{"compound": "Zr2VN3", "space_group": "C2/m", "method": "MACE-MPA-0 (machine-learned potential)", "average volume per atom [A^3/atom]": 11.4}
{"compound": "AgBiO3", "space_group": "R-3", "system": "+2.4% axial strain in the [0001] direction", "method": "PBEsol", "average volume per atom [A^3/atom]": 14.6, "experimental value": "unstrained AgBiO3 (R-3): volume = 14.81 Å³/atom (diffraction)"}
{"compound": "B2 CoAl", "space_group": "Pm-3m", "system": "+1.5% uniaxial strain along [111]", "method": "r²SCAN", "near-Fermi-level density of states (DOS, window half-width ≈ 0.2 eV) [states/eV per atom]": 0.379, "average Fermi velocity [10⁵ m/s]": 3.317}
{"compound": "PbMgSSe", "space_group": "Pmm2", "method": "PBE", "hole effective mass m_h* harmonically averaged over directions [m_0]": 0.336}
{"compound": "In6SbAs2P3", "space_group": "P31m", "system": "biaxially strained by -1% in the (0001) plane", "method": "PBE", "average volume per atom [A^3/atom]": 28.6}
{"compound": "anatase (TiO2)", "system": "biaxially strained by -1% in the (001) plane", "method": "r2SCAN+D3(BJ)", "minimum optical phonon frequency ω_min at the Γ point (imaginary modes negative) [cm^-1]": 158.2, "average ε_∞": 5.974, "long-wavelength refractive index n_∞ averaged over polarisation directions": 2.444, "optical birefringence (extraordinary minus ordinary)": -0.103, "experimental value": "unstrained TiO2 (anatase, I41/amd): electronic permittivity = 6.25 (single crystal, from square of refractive index), refractive index = 2.52, size of the birefringence = 0.073 (at 589 nm, uniaxial negative)"}
{"compound": "ordered In0.5Al0.5N", "space_group": "P3m1", "system": "-3% axial strain in the [0001] direction", "method": "PBEsol", "average volume per atom [A^3/atom]": 12.7}
{"compound": "NiPtCd2Al8", "space_group": "P2/m", "system": "biaxially strained by +1.5% in the (001) plane", "method": "MACE-MPA-0 (machine-learned potential)", "E_strain [meV per atom]": 3.410, "avg. in-plane stress (+ = tension) [GPa]": 1.983}
{"compound": "SrHfO3", "space_group": "Pnma", "method": "PBEsol", "minimum optical phonon frequency ω_min at the Γ point (imaginary modes negative) [cm^-1]": 85.63, "average ε_∞": 4.435, "long-wavelength refractive index n_∞ averaged over polarisation directions": 2.106}
{"compound": "KCu2NbSe4", "space_group": "Ama2", "system": "biaxially strained by -1.6% in the (001) plane", "method": "MACE-MPA-0 (machine-learned potential)", "E_strain [meV per atom]": 1.365, "avg. in-plane stress (+ = tension) [GPa]": -0.524}
{"compound": "Fe2ZrWO8", "space_group": "Amm2", "method": "r²SCAN", "remark": "not the ground state", "highest spin magnetic moment among all atomic sites [Bohr magnetons]": 3.745}
{"compound": "cubic BN", "system": "biaxially strained by -2.4% in the (001) plane", "method": "revPBE+D3(BJ)", "average ε_∞": 4.592, "experimental value": "unstrained BN (zincblende, F-43m): electronic permittivity = 4.5"}